* LaNiSbO6 [P312], (2-1-12) surface: r2SCAN+rVV10 semilocal ionisation energy 6.94 eV, semilocal electron affinity 5.23 eV
* TiC/HfO2/SiO2 structure (t_HfO2 = 2.1 nm, t_SiO2 = 0.5 nm) whose cap plane contains 1 Al, oxygen plane 3 empty site(s), contact plane 4 empty site(s) and second plane 1 N plus 2 O: our DFT code (PBE) threshold voltage 0.531 V, log10 of the gate leakage -5.33 A/cm², channel charge 2.73 10¹²/cm², effective work function 4.73 eV, work of separation 9.06 J/m²
* PrNi2Sb2 [P4/nmm], (100) surface: RPBE adsorption energy of CH3 by RPBE 0.57 eV, adsorption energy of C by RPBE 2.84 eV, adsorption energy of C less that of CH3 by RPBE 2.27 eV
* Zr5Ge2Si [Cmcm]: r²SCAN energy of formation -0.87 eV/atom
* WS2 with 10^20.7 niobium dopant atoms per cubic centimetre, synthesized at 1000 °C with the anion share set to 0.75: VASP (PBEsol) log10 of the holes per cm³ 20.70, log10 of the solubility per cm³ 20.84, supersaturation -0.110 eV
* Ti2CuAl5 [P4/mmm]: r²SCAN density 4.08 g/cm³, energy above competing phases -15 meV/atom, cohesive energy 4.34 eV/atom, states at Fermi level 0.33 per eV per atom
* DyZrGa6 [Fm-3m]: r²SCAN (remark: 4f moments left out) net moment 0.00 μB/atom
* K2NiF4-type Cs2CdCl4 [I4/mmm]: r²SCAN energy of formation -1.94 eV/atom; vs experiment: formation enthalpy -1326 kJ/mol (powder, 298.1 K, solution calorimetry)
* lithium bismuthate (LiBiO3) [R-3]: r2SCAN+rVV10 density 7.20 g/cm³, energy above competing phases 52 meV/atom, cohesive energy 3.89 eV/atom
* Cs7GdO5 [P1]: r²SCAN (remark: the magnetic order is undecided) largest atomic moment 6.80 μB, magnetisation 0.22 T, lead of parallel spins over the best other order 0.0 meV per magnetic atom
* NbN on nitride planes Al·Al·Al·Ga·Ga·Ga·Al·Al·Ga·Ga·Ga on GaN at +0% strain, In in channel plane 5: GGA-PBEsol (remark: planes in order from the GaN) sheet density 10.2 10¹²/cm², mean barrier height 1.11 eV, least buckling of a nitride plane 0.57 Å, depth of the electron gas 9.83 Å, subband splitting 0.883 eV
* BaCdZnO3 [C2/m]: r²SCAN density 6.83 g/cm³, cohesive energy 4.07 eV/atom
* Tl2PdSe2 [Pbam]: HSE06+D3 net moment 0.00 μB/atom
* CaAl2Si2 [P-3m1]: GGA-PBE density 2.35 g/cm³, energy above competing phases -69 meV/atom, cohesive energy 3.88 eV/atom, states at Fermi level 0.14 per eV per atom
* potassium hexachlorotellurate (K2TeCl6) [P21/c]: HSE calculated least direct gap 3.63 eV
* AlB2-type thorium disilicide, (20-21) surface: r2SCAN+rVV10 work function 3.96 eV
* MoIrSi [Pnma]: r²SCAN largest atomic moment 0.61 μB, magnetisation 0.00 T, size of the spin polarisation at Fermi level 0.0 %, lead of parallel spins over the best other order -10 meV per magnetic atom
* Si: silicon with 2 B and 1 N added, and 2 Si removed, in charge state −1, structure 819060: r²SCAN energy from the start -0.54 eV
* Zr3Rh4Cd2 [I4/mmm]: r2SCAN+rVV10 volume 17.6 Å³/atom
* ⅔ N + ⅓ OH on diamond (111) at +1.5% strain: our DFT code (r2SCAN) ionisation potential 6.23 eV, electron affinity 1.95 eV
* YRuSi [Pnma]: r²SCAN net moment 0.00 μB/atom
* scheelite-type BaWO4 [I41/a]: GW (G0W0 from r2SCAN) calculated band gap 7.36 eV
* Mg4Cu3Bi4 [P-4m2]: r²SCAN density 7.48 g/cm³, cohesive energy 2.68 eV/atom, states at Fermi level 0.187 per eV per atom
* WIr2 [Immm]: r²SCAN energy of formation -0.24 eV/atom